| compound | symmetry | case | method | remark | highest optical phonon frequency at Γ [1/cm] | expt. |
|---|---|---|---|---|---|---|
| eta-Ti3N2 | R-3m | - | DFT (PBEsol) | without LO-TO splitting | 562 | - |
| orthorhombic Sc<sub>2</sub>InYN<sub>4</sub> | Cmmm | - | r2SCAN meta-GGA | without LO-TO splitting | 634 | - |
| tetragonal ZrPd<sub>5</sub>Ga | P4/mmm | - | DFT (PBEsol) | without LO-TO splitting | 252 | - |
| monoclinic K<sub>3</sub>MgCoBiO<sub>6</sub> | C2 | - | DFT (PBEsol) | without LO-TO splitting | 488 | - |
| hexagonal Mn<sub>2</sub>GaC | P6<sub>3</sub>/mmc | on the lattice of Mo2GaC | HSE06 hybrid DFT | without LO-TO splitting | 508 | - |
| trigonal Ti<sub>3</sub>Co<sub>2</sub>Cu | P-3m1 | - | r2SCAN meta-GGA | without LO-TO splitting | 281 | - |
| C40 titanium disilicide | P6<sub>2</sub>22 | - | r2SCAN meta-GGA | without LO-TO splitting | 394 | - |
| gamma-MoC | P-6m2 | -1% biaxial strain in the (0001) plane | DFT (PBEsol) | without LO-TO splitting | 626 | - |
| 1T-niobium diselenide | - | at 8 GPa | r2SCAN+D3(BJ) | without LO-TO splitting | 333 | - |
| tetragonal VIr<sub>2</sub>Zn | P4/mmm | at 2 GPa | PET-MAD-S 1.6 (machine-learned potential) | without LO-TO splitting | 305 | - |
| orthorhombic Y<sub>3</sub>Zn<sub>2</sub> | Cmmm | - | DFT (PBEsol) | without LO-TO splitting | 191 | - |
| orthorhombic Sr<sub>2</sub>MgAs<sub>2</sub> | Cmc2<sub>1</sub> | - | DFT (PBEsol) | without LO-TO splitting | 282 | - |
| rhombohedral barium titanium sulfide (BaTiS<sub>3</sub>) | R-3c | - | MACE-MPA-0 (machine-learned potential) | without LO-TO splitting | 384 | BaTiS3 (hexagonal room-temperature phase, P63cm): highest zone-centre phonon 385 cm⁻¹ (300 K, polarized Raman) |
| Ag₂Ga₂SeSTe₂ | C2, No. 5 | +1% biaxial strain in the (001) plane | HSE06 hybrid DFT | without LO-TO splitting | 318 | - |
| trigonal Sn<sub>4</sub>SiGe<sub>3</sub> | P3m1 | - | DFT (PBEsol) | without LO-TO splitting | 354 | - |
| tetragonal thallium(III) phosphate (TlPO<sub>4</sub>) | I-4 | - | WC | without LO-TO splitting | 952 | - |
| tetragonal WNi<sub>6</sub>In | P4/mmm | - | DFT (PBEsol) | without LO-TO splitting | 270 | - |
| cubic lithium astatide (LiAt) | F-43m | - | PET-MAD-S 1.6 (machine-learned potential) | without LO-TO splitting | 218 | - |
| Rb₂ZnGeS₄ | I-42m, No. 121 | on the lattice of Rb2ZnGeSe4 | r2SCAN meta-GGA | without LO-TO splitting | 374 | - |
| SbN9 | R-3 | at 2 GPa | HSE06+D3(BJ) | without LO-TO splitting | 2294 | - |
| orthorhombic indium(I) sulfide (In<sub>2</sub>S) | Cmcm | -4.5% biaxial strain in the (001) plane | DFT (PBEsol) | without LO-TO splitting | 224 | - |
| hexagonal LaAuSn | P6<sub>3</sub>mc | +2% biaxial strain in the (0001) plane | DFT (PBEsol) | without LO-TO splitting | 144 | - |
| Ni2CuIn3 | P-3m1 | - | HSE12s | without LO-TO splitting | 179 | - |
| rhombohedral selenium | R-3 | at 2 GPa | r2SCAN+D3(BJ) | without LO-TO splitting | 240 | Se (trigonal, P3121) at ambient pressure: highest zone-centre phonon 29.5 meV (A1 mode, Raman) |
| tetragonal MgCdSe<sub>2</sub> | I-42d | - | PET-OMAD-S (machine-learned potential) | without LO-TO splitting | 282 | - |
| rhombohedral In<sub>3</sub>BP<sub>4</sub> | R3m | on the lattice of Ga3BP4 | PET-MAD-S 1.6 (machine-learned potential) | without LO-TO splitting | 844 | - |
| Li3P | Pm-3n | - | DFT (PBEsol) | without LO-TO splitting | 594 | - |
| tetragonal BaMgAsBr | P4/nmm | - | r2SCAN meta-GGA | without LO-TO splitting | 270 | - |
| trigonal Hg<sub>3</sub>Ga<sub>3</sub>Te<sub>2</sub>SeI<sub>3</sub> | P31m | - | BLYP+D3 | without LO-TO splitting | 256 | - |
| BaCaAu2Ag2 | P-3m1 | at 8 GPa | DFT (PBEsol) | without LO-TO splitting | 208 | - |
| stannite copper zinc germanium sulfide | I-42m | -0.5% biaxial strain in the (001) plane | HSE06 hybrid DFT | without LO-TO splitting | 390 | - |
| monoclinic AgCuGa<sub>2</sub>Te<sub>3</sub>S | Cm | -1.5% biaxial strain in the (001) plane | PET-MAD-S 1.6+D3(BJ) (machine-learned potential) | without LO-TO splitting | 312 | - |